Formula  Space group  System  Method  Remark  Result  lab value
WTiCrC3  P3m1  -  HSE  -  magnetic moment 0.1 μB per atom  -
L10 PtFe  P4/mmm, no. 123  -  OFR2  not the ground state  density of states within about 0.4 eV of the Fermi level 1.068 states/eV per atom; largest spin moment on one atom 3.046 μB  ordered moment = 2.8 μB (for Fe, by neutron diffraction, on a bulk sample)
lead iron tantalum oxide Pb2FeTaO6  P4/mmm, no. 123  ε_biax = -1.2% in the (110) plane  GGA-PBEsol  not the ground state; doubtful  energy relative to the unstrained cell 3.190 meV/atom; mean in-plane stress, positive in tension -2.464 GPa  -
CO2  Fm-3m  -  r2SCAN+rVV10  -  density 3.320 g/cm³; mean distance to the nearest neighbour 1.926 Å; lattice constant a 4.449 Å; shortest distance from C to another atom 1.926 Å  CO2 (solid, Pa-3): density = 1.53 g/cm³ (solid)
ordered KBr0.8I0.2  C2/m, no. 12  -  r²SCAN  -  calculated smallest direct gap 4.525 eV  -
C6H14Cl2N2O2Zn  P-1, no. 2  at a pressure of 6 GPa  rVV10  -  volume 8 Å³ per atom  C6H14Cl2N2O2Zn (P-1) at ambient pressure: volume = 11.14 Å³/atom (150 K, diffraction)
Fe3Ni5  R-3m  -0.8% biaxial strain in the (0001) plane  r²SCAN  -  magnetic moment 1.5 μB per atom  -
gadolinium rhodium phosphide GdRhP  I4_1md, no. 109  -  GGA-PBEsol  -  density of states within about 0.2 eV of the Fermi level 0.507 states/eV per atom; spin polarisation near the Fermi level 7.98 %; largest spin moment on one atom 6.930 μB  -